First-principles data

Q: What does DFT (PBEsol) give for Ag substituting for Ir in IrRh2Sn [I4/mmm] (1 in 8)?
A: The lattice constant a is 3.990 Å, the lattice constant c is 7.592 Å, the mean distance from the doped site to its 12 nearest neighbours is 2.827 Å and the change in volume per atom is 0.559 %.

Task: estimate the PBE+D3(BJ) result for Ga2TeSe [P-3m1].
Answer: lattice constant a 3.933 Å, lattice constant c 32.55 Å, density 5.269 g/cm³, mean distance to the nearest neighbour 2.517 Å and mean spacing of the layers 8.138 Å

Q: What does r2SCAN+D3(BJ) give for a substitutional niobium impurity at the tin site (Nb_{Sn}) (next to 6 Se) in Sn₂SSe₃ [P3̄m1, trigonal] (8.33% Nb doping)?
A: The lattice constant a is 3.784 Å, the lattice constant c is 24.50 Å, the mean distance from the doped site to its 6 nearest neighbours is 2.609 Å and the change in volume per atom is -0.424 %.

Task: estimate the DFT-LDA result for a (100) film of PtZnAl4 (about 9 Å thick).
Answer: lattice constant a 4.967 Å, lattice constant b 6.126 Å, mean distance to the nearest neighbour 2.504 Å and height between the outermost atoms 7.494 Å

Q: What does DFT (PBEsol) give for NiMn [P4/mmm, tetragonal]?
A: The lattice constant a is 2.478 Å and the lattice constant c is 3.568 Å.
Experimentally, it has a = 2.61, c = 3.49 Å (diffraction).

Q: What does DFT (PBEsol) give for SrMn2As2 [P-3m1] (remark: not the ground state)?
A: The lattice constant a is 3.948 Å and the lattice constant c is 7.262 Å.

Task: estimate the r2SCAN meta-GGA result for In₂GaSb₃ [Pm, monoclinic].
Answer: lattice constant a 7.870 Å, lattice constant b 4.536 Å, lattice constant c 11.12 Å, density 5.560 g/cm³, mean distance to the nearest neighbour 2.738 Å and β of the conventional cell 90.12 °

Q: What does DFT (PBE) give for LiFeP [P4/nmm]?
A: The lattice constant a is 3.699 Å and the lattice constant c is 5.895 Å.
In the lab, it shows a = 3.692, c = 6.031 Å (powder X-ray diffraction).